When Ce3FeInS7 (P63, No. 173) is calculated with r2SCAN, the magnetic moment is 0.17 Bohr magnetons per atom.
We ran HSE06 on Mn3Ga2Cl8 (C2/m, No. 12) and found that its calculated smallest direct gap is 4.46 eV.
We ran r2SCAN on ordered AlAs0.5P0.5 (I-42d, No. 122) and found that its bulk/shear modulus ratio is 1.72, its speed of longitudinal sound waves is 6.94 km s⁻¹, its transverse elastic wave velocity v_t is 3.97 km s⁻¹, its average sound velocity is 4.41 km s⁻¹, its T_Debye is 471 K and its κ_min is 1.1 W/m-K.
We ran r²SCAN+rVV10 on YScH2Cl4 (P-6m2, No. 187) and found that its electron effective mass m_n* (density of states) is 6.7 m0, its N_c at 300 K is 4.4e+20 cm⁻³, its spacing of the two lowest CBs is 0.00 eV, its m_h* is 3.3 m0, its density-of-states mass m_d* for holes is 3.9 m0 and its effective density of states for holes at T = 300 K is 1.9e+20 cm⁻³.
When La3Si2O8F (C2/c) is calculated with r²SCAN shifted to the HSE06 gap, the refractive index in the long-wavelength limit is 1.78, the ε_∞ is 3.17, the refractive index n (λ = 589 nm) is 1.80, the long-wavelength birefringence is 0.030, the Δn(589 nm) is 0.032 and the V_d is 58.
When FeCo2 (P4/mmm) is calculated with r2SCAN, the μ_0M_s is 2.29 T and the spin polarization at E_F is -63 %.
We ran r²SCAN+U on A-site-ordered perovskite LaCu3Fe4O12 and found that its highest spin moment in any atom-centred sphere is 3.92 μB and its ΔE (lowest non-altermagnetic order minus lowest altermagnetic order) is -52 meV per magnetic atom. As measured, LaCu3Fe4O12 (Im-3) has an ordered moment of 4.03 μB (for Fe, 50 K, neutron powder diffraction).
When Ni2MnTe6 (C2/m, No. 12) is calculated with r²SCAN+rVV10, the density of states at the Fermi level with spin-orbit coupling is 0.48 per eV per atom.
We ran HSE06 on C10H16Cl2N4O8 (P-1, No. 2) and found that its calculated bandgap energy is 6.00 eV.
We ran r2SCAN on Nb5Ru6Al (Immm, No. 71) and found that its N_4d(E_F) of Nb in states/(eV·Nb atom) is 0.92, its N_4d(E_F) of Ru in states/(eV·Ru atom) is 0.61 and its N_3p(E_F) of Al in states/(eV·Al atom) is 0.17.
When Cs2SrAs2O7 (C2/c, No. 15) is calculated with r2SCAN, the electronic band gap at the r2SCAN level without SOC is 4.65 eV.
When Zn3Ta14S24 (P1) is calculated with HSE06, the calculated smallest direct gap is 0.29 eV, the calculated E_g^SOC is 0.08 eV and the calculated minimum direct band gap with spin-orbit coupling is 0.30 eV.